Computed values

With hybrid DFT (HSE06), we obtain for rhombohedral ordered In$_{0.2}$Al$_{0.8}$N in R-3m (+1.6% biaxial strain in the (0001) plane) a calculated E$_g$ of 4.01 eV. In the lab, In0.2Al0.8N (alloy, P63mc) shows a band gap of 4.44 eV (film, in the basal plane, 300 K, spectroscopic ellipsometry). With hybrid DFT (HSE06), we obtain for tetragonal FeHfNiSi$_2$ in I-4m2 (-2.4% uniaxial strain along [001]) a density of states within about 0.2 eV of the Fermi energy of 0.293 states/eV per atom, a strain energy per atom of 6.839 meV per atom and a uniaxial stress (+ tensile, − compressive) of -7.211 GPa. With MACE-MPA-0 (machine-learned potential), we obtain for rhombohedral ordered Mg$_{0.75}$Cd$_{0.25}$Ge$_2$ in R-3m a V/N of 21.6 Å³/atom. Calculations on tetragonal In$_3$LaSc$_2$ in P4/mmm with DFT (r2SCAN) yield an elastic stiffness c33 of 89.24 GPa, an elastic stiffness c44 of 53.44 GPa and a Poisson's ratio from the Hill-averaged bulk and shear moduli of 0.319. Calculations on tetragonal Pd$_5$SbTi in P4/mmm with DFT (r2SCAN) yield a density of states within about 0.2 eV of the Fermi energy of 0.469 states/eV per atom. With DFT (PBEsol), we obtain for orthorhombic Pd$_3$Rb$_2$Se$_4$ in Fmmm a Θ$_D$ (elastic) of 138.6 K. As measured, Pd3Rb2Se4 (orthorhombic Fddd, layered kagome) has a Debye temperature of 143 K (calorimetric, thermal-relaxation calorimetry). With PET-OMat-S (machine-learned potential), we obtain for orthorhombic Ba$_2$Ge$_5$Pd$_2$Si in Amm2 a B$_0$ of 66 GPa. Calculations on Ti6Ga2C in P4/mmm with WC yield a density of states within about 0.2 eV of the Fermi energy of 1.037 states/eV per atom. With optB88-vdW, we obtain for YScPdZn in Amm2 a density of states within about 0.2 eV of the Fermi energy of 0.917 states/eV per atom and an average v$_F$ of 2.829 10⁵ m/s. Calculations on orthorhombic Hf$_4$InNb$_4$Zn in Cmmm with hybrid DFT (HSE06) yield a v$_L$ (polycrystal) of 4.349 km s⁻¹, a polycrystalline transverse sound velocity of 2.278 km s⁻¹ and a Θ$_D$ (elastic) of 280.8 K. With BLYP+D3(BJ), we obtain for rhombohedral ordered Ga$_{0.25}$Al$_{0.75}$N in R-3m (+1.5% uniaxial strain along [1-100], other dimensions held) a calculated E$_g$ of 2.95 eV. When Ga0.25Al0.75N (alloy, wurtzite, P63mc) is measured, the band gap is 5.25 eV (film, 300 K, deep-UV photoluminescence). With DFT (PBEsol), we obtain for cubic InMgPd$_2$ in Fm-3m an electrical resistivity at 300 K of 6.3 micro-ohm cm.